Calculated properties

| formula | space group | system | functional | remark | result | measured |
|---|---|---|---|---|---|---|
| Al2GaB3N6 | Cm | - | PBE+D3(BJ) | doubtful: it includes the strain energy of another functional's geometry | formation energy from the elements -0.90 eV per atom | - |
| In3Au2Co | P3m1 | - | r²SCAN | - | spin polarization P close to the Fermi level -7.87 %; maximum atom-resolved spin moment 1.760 Bohr magnetons | - |
| ordered Ge0.75Si0.25 | P-6m2 | - | DFT-LDA | without LO-TO splitting | highest phonon wavenumber at q = 0 (without LO–TO splitting) 402 cm^-1 | - |
| Nb2NiPb2O8 | P2_1/m | - | PBE+U | - | lattice parameter a 7.713 Å; b lattice parameter 6.730 Å; lattice constant c 9.016 Å; β angle of the conventional unit cell 108.9 degrees | - |
| AgZn | P4/mmm | +1.5% shear strain between [110] and [001] | GGA-PBEsol | - | near-Fermi-level density of states (DOS, window half-width ≈ 0.2 eV) 0.242 states/eV per atom; Fermi velocity averaged over the Fermi surface 14.33 10⁵ m/s; strain energy per atom 0.479 meV per atom; stress in shear 0.894 GPa | - |
| ZnCuO2 | R-3m | at 12 GPa | GGA-PBE | - | calculated energy gap 0.00 eV | - |
| cubic BZO | Pm-3m | -1% biaxial strain in the (111) plane | optB88-vdW | - | average volume per atom 15.0 Å3/atom | unstrained BaZrO3 (Pm-3m): volume = 14.73 Å³/atom (diffraction) |
| wurtzite gallium(III) arsenide | P6_3mc | - | r²SCAN | - | average volume per atom 22.7 Å3/atom | GaAs (F-43m): volume = 22.59 Å³/atom (diffraction) |
| Li3Fe4CdO8 | C2/m | - | PBE+U | - | maximum atom-resolved spin moment 4.280 Bohr magnetons | - |
| AlMoTi2C2 | P6_3mc | at 7.5 GPa | GGA-PBE | - | volume strain ε_V -3.728 % | - |
| SnK4S4 | P-43m | - | RPBE | - | m_h* (harmonic average over directions) 6.009 mₑ | - |
| ZrTi3Si4 | P21/m | - | rSCAN | - | calculated energy gap 0.00 eV | - |
| GaInAl2O6 | R3 | at 2 GPa | BLYP+D3 | doubtful | m_h* (harmonic average over directions) 2.177 mₑ | - |
| CaSrAl7Ge | P4mm | - | GGA-PBE | - | ρ 2.985 g/cm³; mean NN distance 2.763 Å; lattice parameter a 4.424 Å; lattice constant c 11.06 Å; average Ca-site bond length (16 nearest neighbors) 3.449 Å | - |
| ordered Ge0.25Si0.75O2 | C2/m | +2% uniaxial strain along [001] | GGA-PBEsol | - | lattice parameter a 8.444 Å; b lattice parameter 5.474 Å; lattice constant c 4.355 Å; ρ 4.700 g/cm³; mean NN distance 1.785 Å; smallest first-neighbour distance of germanium 1.867 Å | - |
| CdMnSe2 | R3m | - | PET-OMat-S (machine-learned potential) | - | average volume per atom 27.8 Å3/atom | - |
| NbInO2S2 | Cmmm | - | PET-MAD-S 1.6 (machine-learned potential) | - | bulk modulus K 125 GPa | - |
| ZrSiC2 | Pm | - | PET-OMAD-S (machine-learned potential) | - | lowest optical-branch frequency at the BZ center (negative for an imaginary mode) 64.26 cm^-1 | - |
| Zn3MgS2Se2 | P3m1 | at 2 GPa | GLLB-SC | - | m_h* (harmonic average over directions) 0.403 mₑ | - |
| SnCs2GeI6 | P4/m | -3% uniaxial strain along [001] | HSE | - | calculated smallest valence-to-conduction band gap at the same k-point 0.913 eV | SnCs2GeI6 (alloy, R3m): band gap = 1.5 eV (film, optical absorption) |
| Zn4Cd3MgO8 | P3m1 | - | GGA-PBEsol | - | formation energy from the elements -1.43 eV per atom | - |
| GeSi2O6 | C222 | +1.6% uniaxial strain along [001] | PBE+D3(BJ) | - | average volume per atom 14.7 Å3/atom | - |
| YTaO4 (yttrium tantalate) | P-4m2 | at 12 GPa | PBE0@PBE | - | calculated smallest valence-to-conduction band gap at the same k-point 5.487 eV | YTaO4 (C2/c) at ambient pressure: band gap = 5.0 eV (transmittance) |
| MoTaTiSi6 | P2 | - | WC | - | average volume per atom 13.9 Å3/atom | - |